* In3PAsSb (Imm2), (100) facet, 4.4 Å thick film: r2SCAN ionization potential 5.0 eV
* rutile TiO2 (P42/mnm): LDA lattice parameter a 4.543 Å, c 2.917 Å, density 4.405 g cm⁻³, mean nearest-neighbor separation 1.927 Å, shortest interatomic contact 1.927 Å; vs experimental value: a = 4.594, c = 2.959 Å (rutile), density 4.26 g/cm³ (rutile, white pigment)
* hexagonal diamond Si (P6_3/mmc), (11-20) facet, H-passivated thin film, t = 3.8 Å: HSE06@PBE computed energy gap 3.8 eV; vs experimental value: bulk Si (4-layer polytype, P63/mmc): band gap 1.2 eV (optical transmission)
* ordered Sc0.5In0.5N (P4/mmm): PBEsol lattice parameter a 3.220 Å, c 4.607 Å
* ordered Hf0.5Ti0.5Te2, isolated sheet: rev-vdW-DF2 E_vac − EF 4.9 eV
* BiI (P-1), tellurium substitutional on iodine (TeI) (site 4 of 4), 1 in every 16 substituted: PBE+D3(BJ) (remark: doubtful: the moment doesn't fit the electron count, so bands are partly filled on this k-mesh) total spin moment per cell 0.777 μ_B, maximum local spin moment 0.216 μ_B
* ordered Hf0.5Zr0.5Cl4 (P2): MACE-MPA-0 (machine-learned potential) (remark: doubtful: it includes the strain energy of another functional's geometry) heat of formation -1.9 eV/atom
* chalcopyrite AgInSe2 (I-42d): PBE density 5.458 g cm⁻³, mean nearest-neighbor separation 2.653 Å, lattice parameter a 6.194 Å, c 12.07 Å, avg. distance from In to its 4 NNs 2.646 Å; vs experimental value: density 5.82 g/cm³ (chalcopyrite, 298 K), a = 6.102, c = 11.69 Å (chalcopyrite, 298 K)
* Ti2ZrCN2 (I4/mmm), (110) facet, 6.6 Å thick film: r2SCAN E_vac − EF 2.9 eV
* ordered Sn0.375Si0.625 (R3m), neutral silicon vacancy (VSi) (site 5 of 5), 32-atom host supercell, Si-rich regime: PBE formation enthalpy 1.3 eV
* CdMnS2 (Pmn2_1), (100) facet, 8.2 Å thick film: PBEsol (remark: doubtful: it includes the strain energy of another functional's geometry) surface energy per unit area 0.5 J/m²
* Au2Ag (Immm), (010) facet, 10.2 Å thick film: PBEsol computed energy gap 0.0 eV
* Ni3Sn2Sb2 (C2/m): PBEsol shortest interatomic contact 2.523 Å
* AlBN2 (Pmc21): PBE orientationally averaged electronic relative permittivity εr,∞ 4.736, long-wavelength refractive index n∞ averaged over polarisation directions 2.176
* Ni2GeSi (P21/m), (010) surface, 8.4 Å film: PBEsol mean nearest-neighbor separation 2.263 Å, film thickness (nucleus to nucleus) 6.909 Å, shortest interatomic contact 2.224 Å
* bilayer iridate Sr3Ir2O7 (Ccce): PBEsol (remark: doubtful) average DOS within approximately ±0.4 eV of the Fermi level 0.507 states/eV per atom